Calculations on rhombohedral In2Te2Se in No. 166 with DFT (r2SCAN) yield a density of 6.13 g/cm^3, a decomposition energy (negative if stable) of 103 meV per atom, a cohesive energy of 2.80 eV atom⁻¹ and a density of states at the Fermi level of 0.17 per eV per atom. Calculations on Sc3Zr2N4 in R-3m with DFT (r2SCAN) yield an elongation of the equilibrium crystal shape of 1, an equilibrium crystal shape (ECS) flatness of 1.18, a fraction of the Wulff shape covered by the predominant {hkl} family of 76 %, an area-averaged γ of the equilibrium crystal shape (ECS) of 1.47 J/m^2 and a 5 nm particle formation energy of -1.698 eV atom⁻¹. Calculations on the (10-10) facet of hexagonal silver fluoride in No. 194 with DFT (r2SCAN) (remark: on (10−10), next to Ag and F) yield a kinetic barrier to dissociative adsorption of H2 gas with the r2SCAN meta-GGA of 0.28 eV, an energy barrier for H2 dissociation from the molecularly adsorbed state (r²SCAN) of 0.40 eV, a r2SCAN saddle-point energy for H2 dissociation of 0.28 eV and a r2SCAN dissociative adsorption energy of H2 (adjacent fragments) of -0.57 eV. Calculations on the (010) surface of La2Pd3Ge5 in Ibam with DFT (r2SCAN) yield a workfunction of 4.10 eV. With r2SCAN+U, we obtain for monoclinic Ni12Mg11AgO24 in No. 8 (remark: the magnetic order is undecided) a maximum atomic magnetic moment μ_max of 1.69 μ_B, a saturation magnetization of 0.13 T and an E(lowest non-FM order) − E(FM) of -58.2 meV per magnetic atom. Calculations on hexagonal Sc4KAs2Te3 in No. 194 with DFT (r2SCAN) yield an average volume per atom of 25.8 Å^3/atom. Calculations on cubic AlTlCs2F6 in No. 225 with hybrid DFT (HSE06) yield a theoretical bandgap energy of 6.73 eV. Calculations on Ca13Pb2Ti15Tc2O48 in P1 with hybrid DFT (HSE06) yield a theoretical bandgap energy of 2.06 eV. With r2SCAN+rVV10, we obtain for RuP4O11 in P-1 a density of 3.28 g/cm^3 and a cohesive energy of 5.23 eV atom⁻¹. With r2SCAN+rVV10, we obtain for triclinic Cs2S4O13 in No. 2 a shear modulus G of 9 GPa and a Young's modulus E of 22 GPa. Calculations on orthorhombic Ti4SiB7 in No. 63 (element: Si) with DFT-PBEsol yield a specific surface energy of the easiest face in its most favourable termination of 1.72 J/m^2, a work function of the most stable termination of the lowest-energy surface of 4.37 eV and a plan-view Si share of the lowest-surface-energy plane of 82 %. Calculations on triclinic KGeTaO5 in No. 2 (element: O, face: (1 2 1)) with DFT (r2SCAN) yield a formation energy of a surface O vacancy of 2.23 eV. Calculations on the (20-1) surface of Hf4AsN4Te in P2/m with DFT (r2SCAN) yield an E_surf of 0.92 J/m^2. Calculations on orthorhombic CoScGe in No. 62 with DFT (r2SCAN) yield an average volume per atom of 15.4 Å^3/atom. Calculations on Ga3BN4 in Cm (start: r²SCAN, carriers: electrons) with G0W0 from r2SCAN, with spin-orbit coupling where it matters, averaged at 300 K, over all directions yield an average electron effective mass me* from G0W0 of 0.29 m0. With r2SCAN+U, we obtain for trirutile WV2O6 a maximum atomic magnetic moment μ_max of 1.51 μ_B, a saturation magnetization of 0.00 T and an E(lowest non-FM order) − E(FM) of -20 meV per magnetic atom. Measurements on it find an ordered moment of 0.9 μB (for V, neutron powder diffraction).